Simulation summary

According to DFT-r2SCAN, ordered Mg0.5Zn0.5O (R3m, #160) (P = 2.5 GPa) has a unit cell dimension a of 3.211 Å, a length of lattice vector c of 15.63 Å, a density of 4.346 g/cc, an average nearest-neighbor distance of 1.956 Å, a minimum first-shell distance around O of 1.951 Å and a distance from oxygen to the furthest atom in its first coordination sphere of 1.974 Å.

Measurements on RuO2 (Pa-3) find a = 4.859 Å (time-of-flight neutron powder diffraction). Measurements on RuO2 (rutile, P42/mnm) find a density of 6.97 g/cm³. According to DFT-r2SCAN, RuO2 (Pa-3) has a unit cell dimension a of 4.838 Å, a density of 7.805 g/cc and an average nearest-neighbor distance of 1.981 Å.

When FeCo2Ge (Fm-3m) is measured, a = 5.738 Å (298 K). At the DFT-r2SCAN level, Heusler FeCo2Ge (Fm-3m, #225) shows a unit cell dimension a of 5.703 Å, a density of 8.822 g/cc and an average nearest-neighbor distance of 2.469 Å.

At the DFT-r2SCAN level, InBiO4 (Cmmm, #65) (biaxial ε_∥ = -1.5%, (001) plane) shows a unit cell dimension a of 6.693 Å, a lattice parameter b of 6.946 Å, a length of lattice vector c of 3.387 Å, a density of 8.180 g/cc, an average nearest-neighbor distance of 2.091 Å and a minimum first-shell distance around O of 2.037 Å.

Experiment gives unstrained SiO2 (α) a density of 2.6 g/cm³. At the DFT-r2SCAN level, SiO2 (P2_1/c, #14) (biaxial ε_∥ = -1.6%, (001) plane) shows a unit cell dimension a of 8.406 Å, a lattice parameter b of 4.921 Å, a length of lattice vector c of 9.799 Å, a density of 2.361 g/cc, an average nearest-neighbor distance of 1.611 Å and a minimum first-shell distance around Si of 1.610 Å.

At the r2SCAN+rVV10 level, PdTeSe (P2_1/c, #14) shows a unit cell dimension a of 6.779 Å, a lattice parameter b of 6.259 Å, a length of lattice vector c of 6.411 Å, a density of 7.646 g/cc, an average nearest-neighbor distance of 2.549 Å and a conventional unit-cell parameter β of 91.61 °.

According to DFT-r2SCAN, SiGe4C (P3m1, #156) (P = 4.5 GPa) has a unit cell dimension a of 3.689 Å, a length of lattice vector c of 9.117 Å, a density of 5.110 g/cc, an average nearest-neighbor distance of 2.179 Å, a minimum first-shell distance around Si of 2.298 Å and a distance from silicon to the furthest atom in its first coordination sphere of 2.370 Å.

Experiment gives CsBH4 (phase not stated) a density of 2.404 g/cm³ (cubic). At the DFT-r2SCAN level, CsBH4 (F-43m, #216) shows a unit cell dimension a of 7.337 Å, a density of 2.485 g/cc and an average nearest-neighbor distance of 1.543 Å.

Measurements on unstrained ZnO (zincite, P63mc) find a density of 5.68 g/cm³ (specific gravity). At the DFT-HSE06 level, ZnO (P6_3mc, #186) (biaxial ε_∥ = +1%, (11-20) plane) shows a unit cell dimension a of 3.251 Å, a length of lattice vector c of 26.61 Å, a density of 5.607 g/cc, an average nearest-neighbor distance of 1.984 Å, a minimum first-shell distance around Zn of 1.983 Å and a distance from zinc to the furthest atom in its first coordination sphere of 1.990 Å.

According to DFT-r2SCAN, FeNi2Te4 (C2/m, #12) (P = 10 GPa) has a unit cell dimension a of 12.03 Å, a lattice parameter b of 3.808 Å, a length of lattice vector c of 6.470 Å, a density of 8.914 g/cc, an average nearest-neighbor distance of 2.503 Å and a minimum first-shell distance around Te of 2.494 Å.

At the DFT-HSE06 level, CsKNa2S2 (P4mm, #99) shows a unit cell dimension a of 4.708 Å, a length of lattice vector c of 7.713 Å, a density of 2.741 g/cc and an average nearest-neighbor distance of 3.030 Å.

According to DFT-r2SCAN, ScGa4AlP6 (P3m1) has a unit cell dimension a of 3.890 Å, a length of lattice vector c of 19.42 Å, a density of 3.502 g/cc and an average nearest-neighbor distance of 2.379 Å.